Computed values

Crystal  Symmetry  System  Theory  Remark  Static dielectric constant  experiment
NaNbO$_3$  R3m, rhombohedral  -  DFT (PBEsol)  -  67.1  NaNbO3 (Pbcm): static permittivity = 600 (single crystal)
K$_2$SrSnTe$_4$  I$\bar{4}$2m, tetragonal  -1.5% uniaxial strain along [100]  DFT (PBEsol)  doubtful  11.9  -
CaCu$_2$SiSe$_4$  I$\bar{4}$2m, tetragonal  -  r²SCAN+D4  -  10.4  -
Mg2ZnC3N6  C2/m  at 16 GPa  DFT (PBEsol)  -  8.9  -
RbNaPtC$_2$  P3m1, trigonal  -  DFT (PBEsol)  doubtful  17.6  -
Li2TlPO4  I-42m  -  r2SCAN meta-GGA  -  13.0  -
M'-LuTaO$_4$  P2/c, monoclinic  -2.4% biaxial strain in the (100) plane  r2SCAN meta-GGA  -  16.9  unstrained LuTaO4 (M'-type fergusonite, P2/a, P2/c): static permittivity = 16.2 (ceramic, 300 K, infrared reflectivity fit)
Mg$_2$Zn$_2$CdS$_5$  Cm, monoclinic  -  DFT (PBEsol)  -  8.2  -
CdHgZn2S4  P-42m  -  DFT (PBEsol)  doubtful  11.8  -
Mg$_2$ZnCdTe$_4$  Pm, monoclinic  +1.2% biaxial strain in the (001) plane  DFT (PBEsol)  -  9.7  -
LuAlCO  P6$_3$mc, hexagonal  -  DFT (PBEsol)  -  18.7  -
Mg$_2$SiO$_4$  Imma, orthorhombic  -  DFT (PBEsol)  -  9.9  Mg2SiO4 (forsterite, orthorhombic, Pnma): static permittivity = 6.2
Ca$_2$Si$_3$O$_8$  C2/m, monoclinic  -  DFT (PBEsol)  -  10.2  -
GaAl5N5Sb  R3  -  DFT (PBEsol)  doubtful  14.4  -
NaCaLaBr6  P3  -0.75% biaxial strain in the (11-20) plane  DFT (PBEsol)  -  11.4  -
Mg$_5$SeTe$_4$  I$\bar{4}$m2, tetragonal  -3% biaxial strain in the (001) plane  r2SCAN meta-GGA  -  7.1  -